- ordered Ta₀.₅Nb₀.₅C (P-6m2, No. 187): MACE-MPA-0 (machine-learned potential) (remark: without LO-TO splitting) maximum zone-center phonon frequency (no LO-TO splitting) 479 1/cm
- CdInS₂Br (C2/m, No. 12): HSE06@PBE computed minimum direct energy gap 2.293 eV
- IrCo₂Ag intermetallic (P3m1, No. 156): PET-OMat-S (machine-learned potential) (remark: without LO-TO splitting) maximum zone-center phonon frequency (no LO-TO splitting) 282 1/cm
- ordered CdSe₀.₅S₀.₂₅Te₀.₂₅ (Pmm2, No. 25): DFT (PBE) (remark: doubtful) harmonic mean of the directional hole effective masses 0.141 m_0
- TaTiRu2Co2 (Imm2): PET-OMat-S (machine-learned potential) ΔEf -0.19 eV atom⁻¹
- wurtzite BeO (P63mc), -3% uniaxial strain along [0001]: DFT (PBEsol) length of lattice vector a 2.711 Å, length of lattice vector c 4.246 Å, mass density 3.074 g/cm³, mean nearest-neighbour distance 1.624 Å, minimum first-shell distance around Be 1.624 Å, longest center-to-vertex distance in the Be coordination polyhedron 1.643 Å [expt.: unstrained BeO (P63mc): density = 3.01 g/cm³ (theoretical density); unstrained BeO (hexagonal, P63mc): a = 2.7, c = 4.384 Å]
- WN (tungsten mononitride) (P6₃mc, No. 186), shear strain of +1.5% between the [0001] and [1-100] directions: DFT (PBE) density of states within about 0.2 eV of the Fermi energy 0.689 states/eV per atom, average electron speed at the Fermi level 3.876 10⁵ m/s
- YInGaN₃ (yttrium indium gallium nitride) (C2/m, No. 12): optB88-vdW (remark: doubtful: it includes the strain energy of another functional's geometry) ΔEf -0.56 eV atom⁻¹
- ordered Na₀.₅Li₀.₅Mn₂S₄ (F-43m, No. 216), P = 10 GPa: DFT (PBEsol) length of lattice vector a 9.557 Å, mass density 3.852 g/cm³, mean nearest-neighbour distance 2.252 Å, minimum first-shell distance around S 2.228 Å, longest center-to-vertex distance in the S coordination polyhedron 2.351 Å, relative volume change -10.06 %
- FeGaO₂Br₂, 2D sheet, using the FeGaO₂Cl₂ cell parameters: DFT-LDA (remark: doubtful) electron affinity χ 5.96 eV
- alpha-silicon nitride (P31c, No. 159), -0.8% uniaxial strain parallel to [0001]: GFN1-xTB (tight binding) computed minimum direct energy gap 4.771 eV [expt.: unstrained Si3N4 (P31c): optical gap = 5.6 eV (powder, diffuse reflectance edge)]
- Pb₂ZrSnO₆ (lead zirconium tin oxide) (R3m, No. 160): DFT (PBE) ΔEf -1.90 eV atom⁻¹
- LaGaAl2O6 (R3): DFT (PBE) me* 0.37 m_0
- Re₅As₄ (rhenium arsenide) (I4/m, No. 87): SCAN computed band gap Eg 0.00 eV
- Ca₃PbF₈ (calcium lead fluoride) (Cmmm, No. 65): PET-MAD-S 1.6 (machine-learned potential) arithmetic mean of the Voigt and Reuss shear moduli 35.37 GPa, VRH-averaged elastic modulus E 92.59 GPa
- cubic boron antimonide: DFT-LDA (remark: without LO-TO splitting) maximum zone-center phonon frequency (no LO-TO splitting) 603 1/cm